We ran PET-OMat-S+D3(BJ) (machine-learned potential) on ScSbSe2Te in R3m and found that its formation energy is -0.82 eV/atom. We ran PBE+D3(BJ) on the (110) facet of half-Heusler MgCuBi (film thickness 6.7 Å) and found that its work function is 4.23 eV. We ran PBEsol on a neutral Mg vacancy (V_Mg) in Li₁₁Mg in P6̄m2 (48-site supercell, μ_Li at the Li-rich limit) and found that its formation energy is 0.70 eV. When HfTi2NbO8 in C222 is calculated with PBE, the density is 5.360 g/cm³, the mean distance to the nearest neighbour is 1.993 Å, the lattice constant a is 5.540 Å, the lattice constant b is 10.00 Å, the lattice constant c is 5.535 Å and the mean distance from Ti to its 6 nearest neighbours is 2.012 Å. When Tl3VSeS3 in R3m is calculated with TPSS (remark: doubtful: it includes the strain energy of another functional's geometry), the energy of mixing from Tl3VSe4 and Tl3VS4 in the I-43m structure is -0.471 meV/atom. Experiment gives CdSe (P63mc) a band gap of 1.73 eV (wurtzite). When hexagonal cadmium selenide is calculated with HSE06@PBE, the calculated band gap is 1.46 eV. When As substituting for Se in a sheet of VSe2 (4.17% As) is calculated with PBE, the work function is 5.05 eV. We ran PBEsol on a (110) film of TaNbC2 (about 11 Å thick ({100} on the underlying cubic axes), with Ti for the outermost Nb) and found that its mean distance to the nearest neighbour is 2.161 Å, its height between the outermost atoms is 8.948 Å and its distance from a replaced site to the nearest atom of the rest of the film is 2.070 Å. When Sn₂PbMg₃Se₆ in C2/m is calculated with PBE, the mean distance from Pb to its 6 nearest neighbours is 3.069 Å and the mean distance from Sn to its 6 nearest neighbours is 3.037 Å. When the (100) facet of Na₅Cl₃Br₂ in C2/m (film thickness 9.1 Å) is calculated with HSE06@PBE, the calculated band gap is 5.53 eV. We ran PBE+D3(BJ) on a sheet of Sb₂S₂BrI in Pmn2₁ (2 monolayers) and found that its mean distance to the nearest neighbour is 2.671 Å, its height between the outermost atoms is 15.28 Å and its mean spacing of the layers is 8.340 Å. Measurements on In2O3 (R-3c) find a volume of 12.61 Å³/atom (diffraction). We ran PBEsol on indium(III) oxide (In₂O₃) in P3₁21 and found that its volume is 12.2 Å³/atom. We ran PBE on the (112̄0) facet of Li₂TaSbO₆ in R3̄ (film thickness 5.2 Å) and found that its mean distance to the nearest neighbour is 1.923 Å, its distance between the film's outermost nuclei is 4.822 Å and its shortest distance between two atoms is 1.803 Å. In experiments on NbS2 (phase not stated), the formation enthalpy is -356 kJ/mol (298.15 K). We ran LDA on niobium disulfide (NbS₂) in P6₃/mmc (remark: doubtful: it includes the strain energy of another functional's geometry) and found that its formation energy is -1.24 eV/atom. Measurements on bulk ZnO (P63mc) find a band gap of 3.4 eV. When the (10-10) surface of wurtzite ZnO in P63mc (5.7 Å film) is calculated with HSE06@PBE, the calculated band gap is 2.95 eV. When Fe₂PtNi in Pmmm is calculated with EAM (force field), the volume is 11.8 Å³/atom.